Computed values

- hexagonal Mg6AgGa2 (space group P-62m, no. 189): MS-B86bl volume per atom 20.1 Å³/atom
- Bi2SSe2 (space group C2/m): r2SCAN+D3(BJ) volume per atom 29.1 Å³/atom
- monoclinic AlGa3GeO8 (space group Cm, no. 8): r2SCAN+rVV10 volume per atom 10.5 Å³/atom
- tetragonal sodium chloride (NaCl) (space group P4_2/mnm, no. 136): DFT-PBEsol volume per atom 30.7 Å³/atom; vs lab value: NaCl (Fm-3m): volume = 22.42 Å³/atom (295 K, diffraction)
- cubic PtNiSi (space group F-43m, no. 216): LAK volume per atom 14.3 Å³/atom
- triclinic WHfNbO6 (space group P1, no. 1): DFT-HSE06 (remark: doubtful) volume per atom 22.2 Å³/atom
- monoclinic In5P2As2Sb (space group Cm, no. 8), uniaxial [100] strain of +1.6%: r2SCAN+D3(BJ)-ATM volume per atom 28.5 Å³/atom
- orthorhombic calcium orthogermanate (Ca2GeO4) (space group Pbam, no. 55): vdW-DF-cx volume per atom 12.0 Å³/atom; vs lab value: Ca2GeO4 (Pnma): volume = 14.46 Å³/atom (295 K, diffraction)